Simulation summary

HfTi2Se4 (space group C2/m, no. 12) by r2SCAN meta-GGA -> ΔHf -1.4 eV/atom
HfRhAl2 (space group Cmcm, no. 63) by r2SCAN meta-GGA -> ΔHf -0.8 eV/atom
LaCrO4F (space group C2/m, no. 12) by r2SCAN meta-GGA -> ΔHf -2.9 eV/atom
RuO2 (space group Pbcn, no. 60) by r2SCAN meta-GGA -> ΔHf -1.1 eV/atom; vs lab value: RuO2 (P42/mnm): formation enthalpy -313.5 kJ/mol (298.15 K, solid-electrolyte emf with measured heat capacities)
CdPu2O8 (space group C2/m) by r2SCAN meta-GGA -> ΔHf -2.0 eV/atom
Cs2SbAs2 (space group Fmmm, no. 69) by r²SCAN+rVV10 -> ΔHf -0.6 eV/atom
Mg3Rh4Si (space group I4/mmm, no. 139) by r2SCAN meta-GGA -> ΔHf -0.7 eV/atom
Mn7V(PO4)12 (space group P1, no. 1) by r²SCAN+U -> ΔHf -2.1 eV/atom
AgSn2(PO4)3 (space group R-3) by r2SCAN meta-GGA -> ΔHf -2.1 eV/atom
L12 FePd3 by r2SCAN meta-GGA -> ΔHf -0.2 eV/atom; vs lab value: formation enthalpy -63.99 kJ/mol (high-temperature direct synthesis calorimetry)
CaMg3Ni2 (space group P6/mmm) by r2SCAN meta-GGA -> ΔHf 0.0 eV/atom
C6H9BrN2O6P2 (space group P-1, no. 2) by r²SCAN+rVV10 -> ΔHf -0.8 eV/atom
CoNi3As2 (space group Ibam, no. 72) by r2SCAN meta-GGA -> ΔHf -0.2 eV/atom
NaBaClF2 (space group P4mm, no. 99) by r2SCAN meta-GGA -> ΔHf -3.3 eV/atom
beta-HfNi3 by r2SCAN meta-GGA -> ΔHf -0.5 eV/atom; vs lab value: formation enthalpy -200 kJ/mol
Ni2IrGa3 (space group P4/mmm) by r2SCAN meta-GGA -> ΔHf -0.4 eV/atom
Zr6Pt7Ga16 (space group Fm-3m, no. 225) by r2SCAN meta-GGA -> ΔHf -0.7 eV/atom
Rb3Bi3ZrS8 (space group R-3m) by r²SCAN+rVV10 -> ΔHf -1.1 eV/atom
PdSbSe4 (space group C2/m, no. 12) by r²SCAN+rVV10 -> ΔHf -0.2 eV/atom
CsK2NpO4 (space group C2/m, no. 12) by r2SCAN meta-GGA -> ΔHf -2.4 eV/atom
Sr3Ca4Sn3N2 (space group Cmmm) by r2SCAN meta-GGA -> ΔHf -0.9 eV/atom
BaLaCuTiO6 (space group Pmma) by r2SCAN meta-GGA -> ΔHf -2.8 eV/atom
Ta2VRu (space group P4/mmm, no. 123) by r2SCAN meta-GGA -> ΔHf -0.3 eV/atom
La5AlS4 (space group I4/m) by r²SCAN+rVV10 -> ΔHf -2.0 eV/atom